Computed values

Ni1 Pt1 Si1 (space group No. 156) / MACE-MPA-0 (machine-learned potential) / bulk modulus 166 GPa
KAlS2 (space group I-4m2) / revTPSS / theoretical smallest direct gap 3.050 eV
La1 N4 Sc3 (space group No. 215) / r2SCAN / volume 16.2 Å³ per atom
Cu1 Ru7 (space group No. 225) / LAK / volume 14.0 Å³ per atom
Cd1 Na2 Pb1 (space group No. 216) / PET-OMAD-S (machine-learned potential) / shear modulus (Hill average) 10.59 GPa / Young's modulus (Hill average) 27.95 GPa / elastic constant C11 31.32 GPa / elastic constant C12 23.02 GPa / elastic constant C44 19.44 GPa / Poisson's ratio (Hill average) 0.319
Al2 Ca1 P2 (space group No. 166), cell parameters taken from CaAl2As2 / HSE06 / theoretical band gap 0.87 eV
Al3 Ga4 N7 (space group No. 160) / PBEsol / elastic constant C13 85.97 GPa / elastic constant C33 410.5 GPa / elastic constant C44 95.64 GPa / Poisson's ratio (Hill average) 0.260 / Vickers hardness (empirical estimate) 16.70 GPa / longitudinal speed of sound in a polycrystal 8.314 km/s
As1 Au1 C1 O1 (space group No. 11), cell parameters taken from AgAsCO / rVV10 / lowest optical phonon at the zone centre (negative if imaginary) 33.97 cm⁻¹
WMoAl2 (space group Cmmm) / PET-OMAD-S (machine-learned potential) (remark: without LO-TO splitting) / top optical phonon 375 cm⁻¹
As1 Be2 Li2 P1 (space group No. 99) / PET-OMat-S (machine-learned potential) (remark: without LO-TO splitting) / top optical phonon 582 cm⁻¹
Ge1 Ni1 Zr2 (space group No. 11) / r²SCAN+rVV10 / volume 17.8 Å³ per atom
Cu5 Si1 (space group No. 189), [11-20] axis strained uniaxially by -3% / optB88-vdW / volume 12.0 Å³ per atom
ScTi (space group P-3m1), 2 + 2 superlattice / PBEsol / Drude plasma energy (in the basal plane) 3.107 eV / Drude plasma energy (along c) 3.466 eV / resistivity times mean free path, ρλ (mean over directions) 11.19 10⁻¹⁶ Ω m² / resistivity times mean free path, ρλ (in the basal plane) 12.69 10⁻¹⁶ Ω m² / resistivity times mean free path, ρλ (along c) 9.040 10⁻¹⁶ Ω m² / Poisson's ratio (Hill average) 0.304
3R-AgAlO2 / DD-r²SCANH / theoretical smallest direct gap 4.606 eV
Po1 Sn1 (space group No. 216) / r²SCAN+rVV10+SOC / volume 47.6 Å³ per atom
Bi1 S1 Sb1 Te2 (space group No. 8), ε = +2% along [010], all other strain components zero / RS-DDH / theoretical smallest direct gap 0.580 eV
Co4 Si4 Ti1 Zr3 (space group No. 107) / PBEsol / theoretical band gap 0.00 eV
SiGe4C (space group P3m1), at 3 GPa / LDA / lowest optical phonon at the zone centre (negative if imaginary) 65.27 cm⁻¹
Al1 Co1 Cu1 W1 (space group No. 99) / PBEsol+DMFT / largest lasting moment of a d shell in the paramagnet 0.213 μB / largest instantaneous moment of a d shell 1.373 μB
Al2 Mo1 Ti3 (space group No. 123) / mBEEF / energy of formation -0.36 eV per atom
Ta1 Te4 (space group No. 124), [001] axis strained uniaxially by -0.8% / r2SCAN / theoretical band gap 0.00 eV [lab value: unstrained Ta1 Te4 (P4/mcc): band gap = 0 eV (metallic, no gap)]
B1 Hf5 N4 (space group No. 87), pressurized to 6 GPa / AM05 / volume 11.5 Å³ per atom
Al1 Cu1 (space group No. 191), ε = +2.4% along [1-100], all other strain components zero / TM / density of states within about 0.2 eV of the Fermi level 0.310 states/eV per atom / uniaxial stress, positive in tension 4.751 GPa
Ba2AgAuSb2 (space group Pc), +0.5% uniaxial strain along [100] / SevenNet-0 (machine-learned potential) / volume 32.8 Å³ per atom
As1 In1 S3 Se1 (space group No. 1) / r2SCAN (remark: without LO-TO splitting) / top optical phonon 402 cm⁻¹
Ge2 Se10 Sn3 (space group No. 164) / r²SCAN+rVV10 (remark: doubtful: it relaxed to a cell whose proportions differ from the given one's by over 8%) / theoretical smallest direct gap 0.655 eV
Bi1 Ni6 V1 (space group No. 123), ε_biax = -2% in the (001) plane / r2SCAN / lattice constant a 3.586 Å / lattice constant c 7.505 Å / density 10.53 g/cm³ / mean distance to the nearest neighbour 2.475 Å / shortest distance from Bi to its first shell of neighbours 2.536 Å / longest distance from Bi to its first shell of neighbours 2.743 Å
hexagonal VSi2, [11-20] axis strained uniaxially by +2.4% / CHGNet 0.3.0 (machine-learned potential) / energy relative to the unstrained cell 2.747 meV/atom / uniaxial stress, positive in tension 2.848 GPa
Sr2CuAg3Te4 (space group C222) / r²SCAN0 / theoretical band gap 2.18 eV
Heusler Co2MnGa / r²SCAN+SOC / net moment 1.10 μB per atom [lab value: saturation moment per atom = 1.012 μB (L21 full Heusler (Cu2MnAl type), magnetometry)]
Rb3 Se1 Ta1 Te3 (space group No. 160) / mBJ / hole mass (harmonic mean over directions) 1.102 m_e
Cd3 Mg1 S2 Se2 (space group No. 160), ε_biax = +2% in the (0001) plane / r2SCAN / energy relative to the unstrained cell 6.861 meV/atom / mean in-plane stress, positive in tension 2.549 GPa